DFT results

| formula | symmetry | case | lab value | theory | remark | result |
|---|---|---|---|---|---|---|
| KLu2FeSe6 | #148 | - | - | SOGGA | - | total magnetic moment per atom 0.26 μB/atom |
| Sn3SSe5 | R3 | +3.6% shear strain between [1-100] and [11-20] | unstrained Sn3SSe5 (alloy, P-3m1): optical gap 1.41 eV (300 K, piezoreflectance) | GW (G0W0@HSE06) | - | calculated bandgap energy 1.47 eV |
| Fe9Zn2Cd | #65 | - | - | optB86b-vdW+SOC | doubtful | total magnetic moment per atom 0.77 μB/atom |
| Ca5S4Se | #139 | - | - | DFT (PBEsol) | doubtful | electron band mass 0.39 m_e |